Simulation summary

When NaRuF6 [R-3] is calculated with r²SCAN (remark: doubtful: two programs disagree under PBEsol), the volume per atom is 14.5 Å³ per atom. We ran r²SCAN on rhombohedral Tl<sub>3</sub>AsSe<sub>3</sub> [R3m] and found that its volume per atom is 30.1 Å³ per atom. When Tl3AsSe3 (R3m) is measured, the volume is 28.50 Å³/atom (diffraction). When HP-Bi<sub>2</sub>O<sub>3</sub> is calculated with HSE, the volume per atom is 16.3 Å³ per atom. Experiment gives Bi2O3 (P-421c) a volume of 16.88 Å³/atom (diffraction). We ran MACE-MPA-0 (machine-learned potential) on rhombohedral GaAlNP [R3m] (at 6 gigapascals) and found that its volume per atom is 14.9 Å³ per atom. We ran PBE0 on rhombohedral Mg<sub>2</sub>Zn<sub>3</sub>SSe<sub>4</sub> [R3m] (+0.8% equibiaxial strain in (10-10)) and found that its volume per atom is 23.9 Å³ per atom. We ran PET-MAD-S 1.6 (machine-learned potential) on SrLaPd2 [P4/mmm] and found that its volume per atom is 25.0 Å³ per atom. When CaC2-type YC<sub>2</sub> (-2% [110] uniaxial strain) is calculated with HSE, the volume per atom is 13.6 Å³ per atom. Experiment gives unstrained YC2 (I4/mmm) a volume of 13.95 Å³/atom (diffraction). We ran r²SCAN on trigonal GaAl<sub>2</sub>N<sub>3</sub> [P-3m1] and found that its volume per atom is 8.6 Å³ per atom. We ran vdW-DF-C09 on orthorhombic ZnP<sub>2</sub> [Pna2<sub>1</sub>] and found that its volume per atom is 19.6 Å³ per atom. In experiments on ZnP2 (P43212), the volume is 19.82 Å³/atom (diffraction). When tetragonal SrPd<sub>2</sub>SiSb [I4mm] is calculated with GGA-PBEsol, the volume per atom is 20.4 Å³ per atom. When trigonal MgLaNi<sub>2</sub>As<sub>2</sub> [P-3m1] is calculated with GGA-PBEsol, the volume per atom is 16.9 Å³ per atom. We ran MS2 on tetragonal B<sub>2</sub>AsP [P-4m2] and found that its volume per atom is 12.5 Å³ per atom. When orthorhombic Hf<sub>2</sub>Ti<sub>2</sub>N<sub>4</sub>SO [Amm2] is calculated with GGA-PBEsol, the volume per atom is 16.7 Å³ per atom. We ran r²SCAN on rhombohedral Sr<sub>2</sub>AuO<sub>2</sub>Br [R-3m] and found that its volume per atom is 23.2 Å³ per atom. We ran GGA-PBEsol on tetragonal AgCu<sub>2</sub>Al [I-4m2] and found that its volume per atom is 13.4 Å³ per atom. We ran r²SCAN on Li2YScSe4 [P2/m] and found that its volume per atom is 21.9 Å³ per atom.